{"compound": "ordered Al0.25Ga0.75Y", "space_group": "P4/mmm", "method": "r²SCAN", "volume [Å^3/atom]": 23}
{"compound": "ZnY2Sb4", "space_group": "P-4m2", "method": "WC", "ΔHf [eV atom⁻¹]": -0.7}
{"compound": "CaSn2Se3", "space_group": "Immm", "system": "+2.25% shear strain between [001] and [010]", "method": "r²SCAN", "remark": "doubtful: the cell may not be fully relaxed; without LO-TO splitting", "ω_max(Γ) [1/cm]": 186}
{"compound": "Pt3SSe5", "space_group": "P3m1", "method": "r2SCAN+D3(BJ)", "volume [Å^3/atom]": 21}
{"compound": "NbAu3Te4", "space_group": "P-43m", "system": "-3% isotropic strain within the (110) plane", "method": "GGA-PBEsol", "remark": "doubtful", "mean electronic dielectric constant ε∞": 12.24, "polarization-averaged long-wavelength refractive index": 3.499}
{"compound": "MgTe", "space_group": "R-3m", "method": "MACE-MPA-0+D3(BJ) (machine-learned potential)", "lowest zone-centre optic mode frequency (negative when imaginary) [1/cm]": 63.65}
{"compound": "LiZrRhPb", "space_group": "F-43m", "method": "BLYP", "electron band mass [m_e]": 2.41}
{"compound": "ZnPb3SSe3", "space_group": "Amm2", "method": "r²SCAN", "hole effective mass mh* harmonically averaged over directions [m_e]": 0.436}
{"compound": "Zr2WTaC4", "space_group": "P2/m", "method": "GGA-PBEsol", "volume [Å^3/atom]": 11}
{"compound": "W2C", "space_group": "I4/mcm", "method": "GGA-PBEsol", "lowest zone-centre optic mode frequency (negative when imaginary) [1/cm]": 87.94}
{"compound": "Li5NBr2", "space_group": "Immm", "system": "sheared by +3.38% between the [010] and [100] axes", "method": "PET-OMat-S (machine-learned potential)", "strain energy [meV per atom]": 1.332, "shear stress component [GPa]": 0.734}
{"compound": "Sn6SiO8", "space_group": "F-43m", "system": "sheared by +2.25% between the [110] and [001] axes", "method": "GGA-PBEsol", "theoretical lowest direct band-gap energy E_dir [eV]": 1.547}
{"compound": "ScGeSbSe4", "space_group": "R3m", "method": "r2SCAN+rVV10", "volume [Å^3/atom]": 25}
{"compound": "Zn4Mg2S2Te3Se", "space_group": "C2", "method": "MGGAC", "electron band mass [m_e]": 0.23}
{"compound": "NiSi2", "space_group": "P4/mmm", "method": "SCAN", "remark": "doubtful: it includes the strain energy of another functional's geometry", "ΔHf [eV atom⁻¹]": -0.2, "expt.": "NiSi2 (CaF2 type, Fm-3m): formation enthalpy -20.7 kcal/mol"}
{"compound": "PtRuW2", "space_group": "Pmmm", "method": "optB88-vdW", "electronic DOS in a window of about ±0.2 eV centered on the Fermi energy [states/eV per atom]": 0.591, "mean Fermi speed [10⁵ m/s]": 4.973}
{"compound": "BeZnTeSe", "space_group": "Cc", "method": "GGA-PBEsol", "ΔHf [eV atom⁻¹]": -0.5}
{"compound": "La4CSeS2", "space_group": "P2/m", "method": "r²SCAN", "EPC constant λ": 0.485, "300 K electron mean free path [nm]": 4.885}
{"compound": "Ag2Al", "space_group": "Cmcm", "method": "r²SCAN", "electronic DOS in a window of about ±0.2 eV centered on the Fermi energy [states/eV per atom]": 0.268, "directionally averaged bare plasma frequency [eV]": 7.550, "orientation-averaged ρλ product [10⁻¹⁶ Ω m²]": 10.32}
{"compound": "MgBa3O4", "space_group": "Cmmm", "method": "MACE-MPA-0 (machine-learned potential)", "remark": "without LO-TO splitting", "ω_max(Γ) [1/cm]": 427}
{"compound": "InAuBa2O4", "space_group": "P4/mmm", "method": "HSE06", "remark": "doubtful: the result may have an error that comes from the set-up or the analysis", "median energy of optical transitions [eV]": 8.602}
{"compound": "IrV", "space_group": "Pm-3m", "method": "LAK", "electronic DOS in a window of about ±0.2 eV centered on the Fermi energy [states/eV per atom]": 0.860, "mean Fermi speed [10⁵ m/s]": 4.303, "spin polarisation near the Fermi level [%]": 85.32, "maximum atom-resolved spin moment [μB]": 1.441}
{"compound": "MnGaGe", "space_group": "P4/nmm", "method": "r²SCAN", "lattice parameter a [Å]": 4.013, "lattice parameter c [Å]": 5.897, "crystallographic density Dx [g/cc]": 6.900, "avg. NN distance rNN [Å]": 2.525, "shortest center-to-vertex distance in the Mn coordination polyhedron [Å]": 2.603, "maximum first-shell bond length around manganese [Å]": 2.837, "expt.": "a = 3.966, c = 5.885 Å"}
{"compound": "PtBaSbGe2", "space_group": "Fmm2", "method": "WC", "electronic DOS in a window of about ±0.4 eV centered on the Fermi energy [states/eV per atom]": 0.282}